{"compound": "Ca4HfGe3O12", "space_group": "P-1", "method": "GGA-PBEsol", "computed band gap [eV]": 3.12}
{"compound": "hcp Fe", "system": "biaxial ε∥ = +0.75%, (11-20) plane", "measured": "unstrained Fe (phase not stated): band gap = 0 eV (a metal, no gap)", "method": "GGA-PBEsol", "computed band gap [eV]": 0.00}
{"compound": "CSbTa2", "space_group": "P63/mmc", "method": "optB88-vdW", "computed band gap [eV]": 0.00}
{"compound": "AgCuMgSe4Si", "space_group": "I-4", "method": "r²SCAN", "computed band gap [eV]": 1.14}
{"compound": "MgPt5", "space_group": "Cmmm", "system": "+1.5% uniaxial strain along [100]", "method": "HSE", "computed band gap [eV]": 0.00}
{"compound": "rock salt BaTe", "space_group": "Fm-3m", "method": "GW (G0W0 from PBE)", "computed band gap [eV]": 2.52}
{"compound": "Cl", "space_group": "Cmce", "system": "under an applied pressure of 8 GPa", "method": "HISS", "computed band gap [eV]": 4.76}
{"compound": "Al2Ba2O5", "space_group": "I-42m", "method": "HSE", "computed band gap [eV]": 4.37}
{"compound": "CuGe3La3", "space_group": "Imm2", "method": "r2SCAN+SOC", "computed band gap [eV]": 0.00}
{"compound": "IrKS2", "space_group": "R3m", "method": "r²SCAN", "computed band gap [eV]": 1.47}
{"compound": "Ca2AgO6I", "space_group": "R3", "system": "+1.5% uniaxial strain along [1-100]", "method": "GW (G0W0 from HSE06)", "computed band gap [eV]": 3.93}
{"compound": "AgPd3", "space_group": "Pm-3m", "method": "HSE", "computed band gap [eV]": 0.00}
{"compound": "K2HgBr4", "space_group": "C2/m", "method": "SOGGA", "computed band gap [eV]": 1.76}
{"compound": "Co3PtSr2", "space_group": "R-3m", "method": "PBEsol+DMFT", "computed band gap [eV]": 0.00}
{"compound": "BaSrMg4", "space_group": "Imm2", "system": "on the lattice of BaSrAl4", "method": "HSE", "computed band gap [eV]": 0.00}
{"compound": "LaAgO3", "space_group": "R-3c", "system": "on the lattice of LaCuO3", "method": "AM05", "computed band gap [eV]": 0.00}
{"compound": "Ca2PdPt3", "space_group": "R-3m", "method": "HSE", "computed band gap [eV]": 0.00}
{"compound": "YbNi4Cd", "space_group": "F-43m", "system": "-1% biaxial strain in the (111) plane", "method": "HISS", "computed band gap [eV]": 0.00}
{"compound": "NbO4Sb", "space_group": "Cmc21", "system": "(001) biaxial strain, ε∥ = +1.6%, ε⊥ = 0", "measured": "unstrained NbO4Sb (Pna21): band gap = 3.1 eV (powder, diffuse reflectance)", "method": "HSEsol", "computed band gap [eV]": 3.27}
{"compound": "WMoPt4", "space_group": "P4/mmm", "system": "+2.4% uniaxial strain along [001]", "method": "r²SCAN", "computed band gap [eV]": 0.00}
{"compound": "PtRu3", "space_group": "Pm-3m", "system": "constrained to the PtCu3 lattice", "method": "DFT-LDA", "computed band gap [eV]": 0.00}
{"compound": "AsPZn", "space_group": "Cm", "system": "constrained to the HgAsP lattice", "method": "HISS", "computed band gap [eV]": 0.59}
{"compound": "SrCa3Hg2Ge2", "space_group": "P-4m2", "method": "HSE", "computed band gap [eV]": 0.15}
{"compound": "TiAs2O6F2", "space_group": "P-3", "system": "on the lattice of TiP2O6F2", "method": "r2SCAN+D3(BJ)", "computed band gap [eV]": 3.80}
{"compound": "HfMoS3Te", "space_group": "P3m1", "system": "under an applied pressure of 3 GPa", "method": "PBEsol+DMFT", "computed band gap [eV]": 0.00}
{"compound": "Rb2K2AuICl2", "space_group": "P2/m", "method": "rev-vdW-DF2", "computed band gap [eV]": 3.08}
{"compound": "BiNi5Te2", "space_group": "I4/mmm", "method": "SG4", "computed band gap [eV]": 0.00}
{"compound": "AlCdInS4", "space_group": "I-4", "measured": "AlCdInS4 (hexagonal): band gap = 3.2 eV", "method": "WC", "computed band gap [eV]": 1.63}
{"compound": "HfMo", "space_group": "Cmme", "system": "constrained to the TiMo lattice", "method": "DFT-LDA", "computed band gap [eV]": 0.00}
{"compound": "AlAs2BaO8", "space_group": "P-3m1", "system": "constrained to the BaAlP2O8 lattice", "method": "HSE", "computed band gap [eV]": 0.00}
{"compound": "PtPdNi2Si2", "space_group": "P4mm", "system": "-1.6% uniaxial strain along [001]", "method": "DFT-LDA", "computed band gap [eV]": 0.00}
{"compound": "wurtzite GaP", "measured": "GaP (wurtzite, P63mc): band gap = 2.13 eV (nanostructure, 4 K)", "method": "GW (G0W0 from r2SCAN)", "computed band gap [eV]": 2.24}